With PW91, we obtain for monoclinic Mo4Nb2N3 [C2/m] a density of states within about 0.2 eV of the Fermi energy of 0.633 states/eV per atom. Calculations on a 2D sheet of platinic oxide with HSE06@PBE yield a calculated E_g^dir of 3.676 eV. Calculations on rhombohedral barium metatitanate [R3m] (uniaxially strained by +2% along [0001], zero transverse strain) with GW (G₀W₀@LDA) yield a calculated VBM–CBM gap of 4.55 eV. When unstrained BaTiO3 (tetragonal perovskite) is measured, the band gap is 3.2 eV (approximate value). With PBE, we obtain for 15R-SiC [R3m] a density of states within about 0.2 eV of the Fermi energy of 0.100 states/eV per atom. Calculations on TaNb3N4 [P-6m2] (+1.5% uniaxial strain along [0001]) with PBEsol yield a density of states within about 0.2 eV of the Fermi energy of 0.080 states/eV per atom, an elastic strain energy of 5.437 meV per atom and a uniaxial normal stress (compression negative) of 11.08 GPa. With PBEsol, we obtain for Ta2O5 [P-1] a cell volume per atom of 13.8 Å³/atom. Experiment gives Ta2O5 (Pmmm) a volume of 12.73 Å³/atom (diffraction). Calculations on half-Heusler ErNiSb (biaxial ε_∥ = -1.5%, (001) plane) with r2SCAN yield a net spin moment of 1.00 Bohr magnetons per atom. With PET-OMAD-S (machine-learned potential), we obtain for Pt3PdGeSi3 [Pm] (-1.5% biaxial strain in the (010) plane) an elastic strain energy of 3.853 meV per atom and a mean in-plane normal stress in the tension-positive convention of -2.715 GPa.